GdSb2O4I (P4/mmm) by r2SCAN meta-GGA -> volume 17.6 Å³/atom
WCr2MnB4 (Imm2) by DFT (PBE) -> volume 8.9 Å³/atom
BaCuVS4 (I-4) by DFT (PBE) -> volume 23.1 Å³/atom
Rb2NaTlF6 (Fm-3m) by r2SCAN meta-GGA -> volume 17.0 Å³/atom
Mn3Cu3AsP2 (P-62m) by r2SCAN meta-GGA -> volume 14.1 Å³/atom
ScTiBeSi2 (Cmcm) by r2SCAN meta-GGA -> volume 14.9 Å³/atom
CsAgUS3 (Cmcm) by r2SCAN+rVV10 -> volume 27.2 Å³/atom [experiment: volume 27.21 Å³/atom (153 K, diffraction)]
Ta3Co3BeP2 (P-62m) by r2SCAN meta-GGA -> volume 12.3 Å³/atom
IrTeCl (P63mc) by r2SCAN+D4 -> volume 24.0 Å³/atom
NiMnAl2O6 (R3) by r2SCAN+U -> volume 9.0 Å³/atom
K5NaP2 (P3m1) by r2SCAN+rVV10 -> volume 32.7 Å³/atom
NaFeTi2O6 (Amm2) by r2SCAN meta-GGA -> volume 12.2 Å³/atom
MnTi2Br6 (C2/m) by r2SCAN+U -> volume 28.8 Å³/atom
spinel ZnGa2O4 (Fd-3m) by HSE06 hybrid DFT -> volume 10.3 Å³/atom
TlW2O6 (Ima2), no spin by r2SCAN meta-GGA -> volume 15.2 Å³/atom
zircon-type ThGeO4 by r2SCAN meta-GGA -> volume 14.4 Å³/atom [experiment: volume 14.24 Å³/atom (diffraction)]